Ta₂WMo in Fm3̄m / PET-MAD-S 1.6 (machine-learned potential) / frequency of the lowest Γ-point optical mode (negative values denote imaginary frequencies): 133.5 cm^-1
SiBr₃ in R3̄, at 4 GPa / HSE06+D3 / calculated bandgap energy: 5.1 eV
Al₄P₂AsSb in R3m, biaxial ε∥ = -1.5%, (0001) plane / r2SCAN / calculated direct band gap: 1.176 eV
Au3Li in P4/mmm, on the lattice of Au3Zn / PBEsol / DOS near EF (about ±0.2 eV): 0.299 states/eV per atom / direction-averaged ωp: 7.762 eV / Drude plasma frequency for light polarized in the basal plane: 7.705 eV / intraband plasma frequency ωp (E ∥ c): 7.874 eV / product of resistivity and electron mean free path, averaged over directions: 9.530 10⁻¹⁶ Ω m² / basal-plane ρλ: 9.475 10⁻¹⁶ Ω m²
CsInS₂ in R3̄m / vdW-DF2 / C33: 75.53 GPa / C44: 20.07 GPa / Hill-averaged Poisson ratio: 0.315 / longitudinal wave velocity of the polycrystalline aggregate: 3.677 km s⁻¹ / isotropic aggregate VS: 1.911 km s⁻¹ / Debye characteristic temperature from elastic data: 204.2 K
3R-MoSe₂ in R3m, uniaxially strained by +0.5% along [11̄00] / r2SCAN+D3(BJ) / atomic volume: 21 Å3/atom
LaMg₂Zn₂ in C2/m / WC / atomic volume: 23 Å3/atom
RbNa₂AuO₂ in Pnnm / MACE-MPA-0 (machine-learned potential) (remark: without LO-TO splitting) / highest-frequency Γ mode without LO–TO splitting: 523 cm^-1
Sc₂CF₂ in P3̄m1 / rVV10 / C33: 57.73 GPa / C44: 65.07 GPa / Hill-averaged Poisson ratio: 0.207 / longitudinal wave velocity of the polycrystalline aggregate: 6.590 km s⁻¹ / isotropic aggregate VS: 4.004 km s⁻¹ / Debye characteristic temperature from elastic data: 565.6 K
TaBiO₅ in C2/c, constrained to the VBiO₅ lattice / DD-r2SCANH / calculated direct band gap: 3.662 eV
Ca4Bi6O13 in Amm2, at 15 GPa / MACE-MPA-0+D3(BJ) (machine-learned potential) / frequency of the lowest Γ-point optical mode (negative values denote imaginary frequencies): 61.43 cm^-1
SrLaAg2Ga2 in P-3m1, -1.2% uniaxial strain along [11-20] / r2SCAN+D3(BJ)-ATM / calculated bandgap energy: 0.0 eV
K2ZrBr5I in I4mm / r2SCAN / atomic volume: 36 Å3/atom
Ag₂O₃ in Fdd2, biaxial ε∥ = -1%, (100) plane / r2SCAN0 / atomic volume: 12 Å3/atom; vs lab value: unstrained Ag2O3 (Fdd2): volume = 12.36 Å³/atom (diffraction)
Zr₃GeO₈ in C2/m / r2SCAN / hole conductivity effective mass (directional harmonic mean): 2.079 m0
LuCuO₂ in R3̄m / r2SCAN (remark: doubtful: two programs disagree under PBEsol) / hole conductivity effective mass (directional harmonic mean): 2.203 m0